Calculated properties

compound & symmetry & case & theory & theoretical bandgap [eV] & lab value \\
\hline
HfTiO4 & I-4m2 & uniaxial strain ∥ [001]: +1% & GW (G₀W₀@PBE) & 4.06 & HfTiO4 (orthorhombic, Pbcn): optical gap 3.42 eV (film, annealed, indirect allowed transition, XPS Hf:Ti 0.38:0.62, optical absorption) \\
Ga2TeSe & P-3m1 & uniaxial strain ∥ [1-100]: -0.75% & PBE0 & 1.78 & GaTe0.5Se0.5 (alloy, monoclinic, C2/m): band gap 1.8 eV (nanostructure, photoluminescence) \\
HfSn3O8 & Pm & on the lattice of HfTi3O8 & PBE0 & 4.50 & - \\
MnFeSb2O6 & Cm & - & DFT (PBE) & 0.00 & - \\
Hf2ZrMoN4 & P3m1 & - & DFT (PBEsol) & 0.00 & - \\
Ga6P2NAs3 & P31m & - & HSE06+D3(BJ) & 0.43 & - \\
Ge2Sb2Te5 & Cm & -2% biaxial strain in the (001) plane & HSEsol & 0.00 & unstrained Ge2Sb2Te5 (hexagonal): optical gap 0.5 eV (indirect, r = 2, approximate, Tauc plot) \\
HfZrO4 & P-4m2 & +2.25% shear strain between [001] and [110] & PBE0 & 6.73 & - \\
Zr2NTe & Pmm2 & - & DFT-LDA & 0.00 & - \\
Li2SiO3 & Cmc21 & - & GW (G₀W₀@PBE) & 8.23 & - \\
rutile TiO2 & P42/mnm & under an applied pressure of 4.5 GPa & GLLB-SC & 3.77 & TiO2 (rutile, P42/mnm) at ambient pressure: band gap 3.0 eV (direct) \\
Mg2Cd & Fm-3m & - & DFT (PBEsol) & 0.00 & - \\